Calculated properties

## skutterudite nickel triphosphide, neutral V(P) center, calculated in a cell of 32 atoms
GGA-PBEsol results
average displacement of first-nearest-neighbor atoms away from the defect site: -0.022 Å
largest displacement of a host atom: 0.184 Å

## zinc-blende SiGe (F-43m), (110) surface, 9.8 Å film, hydrogen-capped
PW91 results
electron affinity χ: 3.49 eV

## Sc3In2N5 (Immm)
r²SCAN results
a-axis lattice constant: 3.246 Å
unit-cell parameter b: 4.579 Å
lattice parameter c: 16.10 Å
ρ_calc: 6.032 g/cm³
mean nearest-neighbour distance: 2.262 Å
min. internuclear distance: 2.235 Å

## 2H-elemental silicon
GW (G₀W₀@PBE) results
calculated VBM–CBM gap: 0.93 eV
experimental value: band gap = 1.2 eV (4-layer polytype, optical transmission)

## WMoSi4 (C2/m), (100) surface, 7.9 Å film
MACE-MPA-0 (machine-learned potential) results
surface energy γ: 2.31 J/m^2

## GaAl₅P₆ (Pm, No. 6), S(P) center (site 6 of 6), 1 out of 12
GGA-PBEsol results
remark: doubtful
net spin magnetization integrated over the cell: 0.393 Bohr magnetons
highest spin magnetic moment among all atomic sites: 0.010 Bohr magnetons

## ordered SnS₀.₅Se₁.₅ (Cm, No. 8), atomically thin sheet, N = 3 layers
r2SCAN+D3(BJ) results
remark: doubtful
electron effective mass m*: 0.41 m_0

## Al2NP (R3m), neutral P vacancy, 28-atom cell
PBE+D4 results
net spin magnetization integrated over the cell: 0.997 Bohr magnetons
highest spin magnetic moment among all atomic sites: 0.576 Bohr magnetons

## ordered Sn₀.₅Ge₁.₅SiN₄ (Pm, No. 6), Al(Ge) center (site 1 of 3), 16.7% Al doping
HSE results
remark: doubtful
calculated maximum bandgap in the neighbourhood of the Fermi energy: 2.603 eV
net spin magnetization integrated over the cell: 0.998 Bohr magnetons

## ordered Hf₀.₅Zr₀.₅In(010) surface (P2₁/m, No. 11), slab thickness = 10.2 Å
GGA-PBEsol results
work function: 3.91 eV

## RbMgH₃ (rubidium magnesium hydride) (Pm3̄m, No. 221)
WC results
calculated VBM–CBM gap: 2.18 eV

## In3AlSb4 (P3m1), neutral Sb-on-In antisite (site 3 of 3), 32-atom cell, from the pure elements
PBE+D3(BJ) results
remark: doubtful: it includes the strain energy of another functional's geometry
ΔE_f: 1.46 eV

## HfSSe (P3m1, No. 156), atomically thin sheet, N = 2 layers
PBE+D3(BJ) results
valence band maximum below the vacuum level: 5.68 eV

## ScInSiGeO₇ (P1, No. 1)
WC results
calculated VBM–CBM gap: 3.17 eV

## ordered AlP₀.₂₅As₀.₇₅ (Pmm2, No. 25), neutral Al(P) center, referenced to the elemental phases, 32 atoms per supercell, biaxial ε_∥ = -2.4% in (001)
GGA-PBEsol results
ΔE_f: 4.21 eV

## Y2TaNbO8 (C2), neutral Y vacancy (site 2 of 2), 24-atom cell, from the pure elements
MACE-MPA-0 (machine-learned potential) results
ΔE_f: 12.52 eV

## YIr₂Si₂(100) surface (I4/mmm, No. 139), slab thickness = 6.0 Å
GGA-PBE results
calculated VBM–CBM gap: 0.00 eV
experimental value: bulk YIr2Si2 (P4/nmm): band gap = 0 eV (a metal, no gap)

## GeS, sheet
GGA-PBEsol results
valence band maximum below the vacuum level: 4.44 eV

## anti-Ruddlesden–Popper Ca₄Bi₂O(100) surface, slab thickness = 7.1 Å
DFT-LDA results
work function: 3.11 eV

## CdInAlO4 (R3m)
HSE06@PBE results
calculated maximum bandgap in the neighbourhood of the Fermi energy: 2.577 eV
calculated highest occupied to lowest unoccupied eigenvalue gap: 2.577 eV

## 2H-cadmium(II) iodide, atomically thin sheet, 1-layer
LAK results
electron effective mass m*: 0.46 m_0

## rutile manganese difluoride(001) surface, slab thickness = 6.6 Å
PBEsol+U results
remark: not the ground state
highest spin magnetic moment among all atomic sites: 4.759 Bohr magnetons

## LaCu₂Ge₂ (I4/mmm, No. 139)
r²SCAN results
density of states within about 0.2 eV of the Fermi energy: 0.276 states/eV per atom

## D022-TiGa3 (I4/mmm), (100) surface, 9.5 Å film
PET-OMat-S (machine-learned potential) results
surface energy γ: 1.35 J/m^2